| formula | symmetry | system | observed | theory | volume [Å³ per atom] |
|---|---|---|---|---|---|
| CdAs2 | I4122 | at 4.5 GPa | - | DFT-PBEsol | 23 |
| intermetallic HfPtAg | I4mm, no. 107 | - | - | DFT (LDA) | 17 |
| Al3As6Ga4P | R3m, no. 160 | uniaxially strained by -3% along [0001] | - | SevenNet-0 (machine-learned potential) | 23 |
| AgAlS2Se2Zn2 | Fmm2, no. 42 | - | - | r2SCAN+D3(BJ) | 22 |
| KRbMg2Bi2 | P4mm | - | - | AM05 | 35 |
| AuBr2ClNa4 | P2/m, no. 10 | - | - | DFT (LDA) | 23 |
| Mg2Cd3Se5 (magnesium cadmium selenide) | R-3m, no. 166 | - | - | DFT-PBEsol | 22 |
| Zr2SSe2Te | Pm | +1.6% uniaxial strain along [001] | - | rVV10 | 27 |
| ZrSnO4 (zirconium tin oxide) | Cmmm, no. 65 | - | - | SevenNet-l3i5 (machine-learned potential) | 13 |
| intermetallic NbPt3 | Pm-3m, no. 221 | - | NbPt3 (P21/m): volume = 15.35 Å³/atom (diffraction) | r2SCAN-L | 16 |
| ClI5In2KY | P1, no. 1 | - | - | DFT-HSE06 | 46 |
| SrMgZrPt2 | I-4m2 | - | - | MACE-MPA-0 (machine-learned potential) | 23 |
| CuZn2GaTe4 | I-42m | -1.6% biaxial strain in the (100) plane | - | DFT-r2SCAN | 28 |
| HfPtSSe3 | P3m1 | +4.5% biaxial strain in the (0001) plane | - | optB88-vdW | 24 |
| In3Ga2AlN6 (indium gallium aluminum nitride) | Pmm2, no. 25 | - | - | DFT-PBEsol | 13 |
| BaSr3Sn4O12 (barium strontium tin oxide) | P4/mmm, no. 123 | - | - | DFT-PBEsol | 14 |
| Lu4SnC2Sb | P-6m2 | - | - | DFT-HSE06 | 21 |
| Ta2O5 (tantalum oxide) | Cmmm, no. 65 | at 6 GPa | Ta2O5 (Pmmm) at ambient pressure: volume = 12.73 Å³/atom (diffraction) | DFT-PBEsol | 13 |
| TiZr3Nb2N6 (titanium zirconium niobium nitride) | P-6m2, no. 187 | - | - | DFT-r2SCAN | 11 |
| intermetallic SrCaAu2Ga2 | P-3m1, no. 164 | uniaxially strained by -1.5% along [1-100] | - | DFT-r2SCAN | 23 |
| intermetallic Pt4AgTiCu4 | Pmmm, no. 47 | at 10 GPa | - | DFT-r2SCAN | 13 |
| intermetallic RhCu4 | C2/m, no. 12 | - | - | DFT-PBEsol | 12 |
| BaZrO3 (barium zirconium oxide) | I4/mcm, no. 140 | +3% (001) biaxial strain | unstrained BaZrO3 (Pm-3m): volume = 14.73 Å³/atom (diffraction) | rigid-ion Morse (force field) | 15 |
| SSeTa6 | Pm-3, no. 200 | - | - | SevenNet-l3i5 (machine-learned potential) | 17 |